Computed values

monoclinic Au4N3Br2Cl (space group C2); r²SCAN; mean atomic volume: 20 Å³ per atom
tetragonal Ba2YCu3O8 (space group P4/mmm), +1.5% biaxial strain in the (100) plane; PBEsol; mean atomic volume: 12 Å³ per atom
monoclinic AlB5N4Sb2 (space group Cm); PET-OMAD-S (machine-learned potential); mean atomic volume: 14 Å³ per atom
trigonal ordered Mg0.25Zn0.75O (space group P3m1); PBEsol; mean atomic volume: 12 Å³ per atom
monoclinic Li2CrMnO4 (space group C2/c); PBE+U; mean atomic volume: 9 Å³ per atom
L12 TaCo3 (space group Pm-3m); r²SCAN; mean atomic volume: 12 Å³ per atom [expt.: volume 12.36 Å³/atom (diffraction)]
MnSe (space group P63/mmc); r²SCAN; mean atomic volume: 20 Å³ per atom [expt.: MnSe (P63mc): volume 24.70 Å³/atom (diffraction)]
monoclinic TaNbO5 (space group P2/m), +0.75% biaxial strain in the (001) plane; PET-MAD-S 1.6 (machine-learned potential); mean atomic volume: 14 Å³ per atom